Simulation summary

compound  symmetry  experiment  functional  calculated band gap [eV]
NaCa₃IrO₆  #167  -  HSE06  1.41
Sr₂ScZrO₆  #14  -  HSE06  0.09
C₁₆H₁₄BrCuN₂O  #2  -  HSE06  1.57
FePd₂O₆  #162  -  HSE06  1.32
BaF3  R-3m  -  HSE06  2.97
CsLiSi₂O₅  #4  -  HSE06  6.65
CsLiAc₂O₄  #63  -  HSE06  4.39
LiVSi₂O₆  #14  -  r2SCAN+U  1.81
gamma-NaAsSe₂  #7  band gap = 1.75 eV (powder, optical absorption edge)  r2SCAN+rVV10  1.34
NiPTe  #31  -  HSE06  0.00
K₂TlYCl₆  #14  -  r2SCAN+rVV10  4.59
Ba₄Mn₃AmO₁₂  #166  -  HSE06  2.90